Simulation summary

[MACE-MPA-0 (machine-learned potential)] NaPt2S3 (sodium platinum sulfide) (R-3m): lowest zone-center optical phonon frequency (negative if imaginary) = 66.06 cm^-1
[HSEsol] La2Lu2N3F3 (Pm), (001) biaxial strain, ε = +1%: calculated VBM–CBM gap = 2.15 eV
[DFT-PBEsol] cubic SrHfO3 (Pm-3m): enthalpy of formation = -3.47 eV atom⁻¹; vs experimental value: SrHfO3 (monoclinic): formation enthalpy = -1783.6 kJ/mol, or -3.6972 eV/atom (298 K)
[PBE+U] Na3Fe3MnO8 (sodium iron manganese oxide) (R-3m): unit-cell parameter a = 6.026 angstrom, unit-cell edge length c = 16.50 angstrom
[GFN1-xTB (tight binding)] Ga5AlN6 (Cm): Debye characteristic temperature from elastic data = 459.2 K
[DFT (LDA)] Hf2NbTa2C5 (Imm2): near-Fermi-level density of states (DOS, window half-width ≈ 0.2 eV) = 0.313 states/eV per atom
[DFT-PBEsol] Pt3In2 (P63/mmc), -2.25% uniaxial strain along [0001], other dimensions held: strain energy = 7.162 meV atom⁻¹, axial stress under uniaxial loading (tensile positive) = -5.620 GPa
[SevenNet-0 (machine-learned potential)] Al2PAs (P3m1): bulk modulus = 80 GPa
[DFT-PBEsol] CuTlO2 (R-3m), on the lattice of NaTlO2: near-Fermi-level density of states (DOS, window half-width ≈ 0.2 eV) = 0.760 states/eV per atom, average Fermi velocity = 2.653 10⁵ m/s
[HSE06@PBE] Au4O3S3 (C2): calculated E_g^dir = 1.496 eV
[DFT-PBE] intermetallic AgCu11Al4 (P-4m2), pressure: 6 GPa: unit-cell parameter a = 3.639 angstrom, unit-cell edge length c = 15.05 angstrom, mass per unit volume = 7.620 g/cm^3, average nearest-neighbor distance ⟨d_NN⟩ = 2.573 angstrom, minimum distance from Ag to its nearest neighbors = 2.573 angstrom, maximum distance from Ag to its first-shell neighbors = 2.712 angstrom
[DFT-PBE] Mg2TiMnO6 (magnesium titanium manganese oxide) (P4/mmm) (remark: not the ground state): net spin moment = 0.31 μB per atom
[DFT-PBEsol] HfIr2NiSi4 (hafnium iridium nickel silicide) (Pm): enthalpy of formation = -0.57 eV atom⁻¹
[DFT-PBE] 4H-SiC, pressure: 15 GPa (remark: without LO-TO splitting): top zone-centre optical mode = 956 cm^-1; vs experimental value: SiC (3-layer polytype, F-43m) at ambient pressure: highest zone-centre phonon = 795 cm⁻¹ (Raman)
[EAM (force field)] intermetallic Ni2Cu3 (C2/m): G_H = 62.64 GPa, Hill Young's modulus E_H = 165.6 GPa, VRH Poisson's ratio = 0.322, longitudinal sound speed in the polycrystalline material = 5.191 km s⁻¹, transverse wave speed c_T in a polycrystalline solid = 2.662 km s⁻¹, Debye characteristic temperature from elastic data = 392.4 K
[DFT-r2SCAN] GaAlSb2 (R3m): lowest zone-center optical phonon frequency (negative if imaginary) = 49.81 cm^-1
[revTPSS] SnW3S7Se (P3m1): calculated E_g^dir = 0.953 eV
[WC] BaPbZr2O6 (barium lead zirconium oxide) (P4/mmm), pressure: 9 GPa: calculated E_g^dir = 3.618 eV
[SevenNet-0 (machine-learned potential)] NbSnO4 (niobium tin oxide) (Cmmm): enthalpy of formation = -2.04 eV atom⁻¹
[SevenNet-l3i5 (machine-learned potential)] Ni4InSi (nickel indium silicide) (P-6m2): lowest zone-center optical phonon frequency (negative if imaginary) = -83.37 cm^-1
[PBE+D3+SOC] KSrBr3 (potassium strontium bromide) (P4/mbm) (remark: doubtful: it includes the strain energy of another functional's geometry): enthalpy of formation = -2.35 eV atom⁻¹
[rigid-ion Morse (force field)] CaZnO2 (P-4m2) (remark: doubtful: it relaxed to a cell whose proportions differ from the given one's by over 8%): bulk modulus = 105 GPa
[GFN1-xTB (tight binding)] In3AlN4 (indium aluminum nitride) (Pm): atomic volume = 16.0 A^3/atom
[PBE+rVV10L] Co4GeSi3 (R3): atomic volume = 11.2 A^3/atom
[PBE+D3(BJ)] Al3B3N4As2 (Amm2): direction-averaged hole mass m_h (harmonic mean) = 0.446 m₀
[DFT-PBEsol] GdZnTl (P63/mmc): mass per unit volume = 10.48 g/cm^3, average nearest-neighbor distance ⟨d_NN⟩ = 2.879 angstrom, unit-cell parameter a = 4.677 angstrom, unit-cell edge length c = 7.145 angstrom, mean distance d_avg of the 12 nearest atoms from the Gd site = 3.237 angstrom
[DFT-PBEsol] TlBiS2 (thallium bismuth sulfide) (R-3m): calculated VBM–CBM gap = 0.17 eV; vs experimental value: band gap = 0.4 eV
[DFT-PBEsol] KRbCo2O3 (potassium rubidium cobalt oxide) (R-3m), at the lattice parameters of KRbSn2O3: average nearest-neighbor distance ⟨d_NN⟩ = 2.101 angstrom, mean distance d_avg of the 3 nearest atoms from the Co site = 1.780 angstrom
[DFT-PBE] intermetallic Ag3Sn (Pm-3m): atomic volume = 19.4 A^3/atom; vs experimental value: Ag3Sn (Pmmn): volume = 18.49 Å³/atom (diffraction)
[r2SCAN+rVV10] Ta2Nb2MoC5 (Imm2): calculated VBM–CBM gap = 0.00 eV
[r2SCAN+SOC] HfNb5N6 (hafnium niobium nitride) (P-31m): calculated VBM–CBM gap = 0.00 eV
[DFT-PBE] Fe3Co4Ni2Ge3 (P-3m1): near-Fermi-level density of states (DOS, window half-width ≈ 0.4 eV) = 0.892 states/eV per atom, spin polarization near E_F = -49.78 %, maximum local spin moment = 2.851 Bohr magnetons